Simulation summary

NbTa2B6 in P-31m, neutral boron-site vacancy, 27-atom cell by HSE -> electronic density of states near the Fermi level (within about 0.4 eV) 0.234 states/eV per atom
ZrCa2O4 in Pbam, phosphorus atom occupying an oxygen lattice site (5-fold site), 1 in 16 by r2SCAN+rVV10 -> total spin moment per cell 1 μB, maximum local spin moment 0.511 μB
BaSrGe3 in Cmcm by HSE -> theoretical band gap Eg 0.00 eV
Ga8Ni4Ca in C2/m, neutral gallium-site vacancy (14-fold site), 26-atom cell by r²SCAN -> mean radial shift ⟨Δr⟩ of the defect's first neighbours (negative if inward) -0.028 Å, maximum host-atom displacement Δr_max 0.229 Å
Cu3Ba4O6Se in Im-3m, neutral interstitial argon atom, 28-atom cell by r2SCAN-L -> electronic density of states near the Fermi level (within about 0.4 eV) 0.182 states/eV per atom
Cu6As2PS7 in P1, close pair by GGA-PBEsol -> electronic density of states near the Fermi level (within about 0.4 eV) 0.309 states/eV per atom
Ni3Pd3FeMn in P4mm by LDA -> electronic density of states near the Fermi level (within about 0.4 eV) 0.886 states/eV per atom, spin polarization around the Fermi energy -18.84 %, maximum local spin moment 3.503 μB
Ti2WZr2C5 in R-3m, phosphorus atom occupying a carbon lattice site (next to 6 Ti), 1 in 20 by r²SCAN -> electronic density of states near the Fermi level (within about 0.4 eV) 0.242 states/eV per atom
ZnCd2MgTe4 in R3m, antimony atom occupying a tellurium lattice site (next to 1 Cd and 3 Zn), 1 in 16 by DD-PBE0 -> theoretical energy gap between occupied and unoccupied states 0.000 eV
CaSn2 in R-3m, (11-20) surface, 11.1 Å film by LDA (remark: doubtful: it includes the strain energy of another functional's geometry) -> surface formation energy 0.92 J/m²
LiYbO2 (lithium ytterbium oxide), (001) thin film, about 7 Å thick by GGA-PBEsol (remark: doubtful) -> theoretical band gap Eg 0.00 eV
AgRa2ReS6 in Fm-3m by GGA-PBEsol -> volume 23.1 A^3/atom
MoHf3C4 in P-1 by r2SCAN+SOC -> electronic density of states near the Fermi level (within about 0.4 eV) 0.312 states/eV per atom
Co2MnMo in P4/mmm by PBEsol+DMFT -> largest local d moment surviving at long times in the paramagnet 1.348 μB, maximum equal-time d-shell moment 2.414 μB
WO2 (tungsten dioxide) in P2_1/c by r²SCAN -> volume 10.0 A^3/atom; vs experimental value: volume 11.09 Å³/atom (diffraction)
MoNb2Ti in Fm-3m by r2SCAN+SOC -> electronic density of states near the Fermi level (within about 0.2 eV) 1.456 states/eV per atom, average electron speed at the Fermi level 4.502 10⁵ m/s
CoRh in P4/mmm by r²SCAN -> lattice parameter a 2.679 Å, cell parameter along the c axis 3.552 Å, crystallographic density Dx 10.54 g/cm^3, average distance from each atom to its closest neighbor 2.597 Å, minimum nearest-neighbour distance 2.597 Å
Mn2Mg2TeSe3 in Fmm2 by CAM-B3LYP (remark: not the ground state) -> theoretical band gap Eg 4.99 eV
CaSrGe (110) surface in F-43m, 7.8 Å film by r²SCAN -> surface formation energy 0.71 J/m²
BeRbF3 (001) surface in P2_12_12_1, 6.3 Å film by HSEsol -> theoretical smallest valence-to-conduction band gap at the same k-point 8.308 eV
CuAg9 (110) surface in Pmmm, 4.6 Å film by GGA-PBEsol -> electronic density of states near the Fermi level (within about 0.2 eV) 0.274 states/eV per atom
monoclinic tricobalt tetraselenide by HISS -> volume 17.6 A^3/atom; vs experimental value: volume 16.40 Å³/atom (diffraction)
LaSc2Al2 in P4/mbm by r2SCAN+D3(BJ)-ATM+SOC (remark: doubtful: it includes the strain energy of another functional's geometry) -> formation energy per atom -0.37 eV per atom
CsAuClF2 in C2/m, (100) surface, 9.4 Å film by r²SCAN -> electron affinity χ 4.79 eV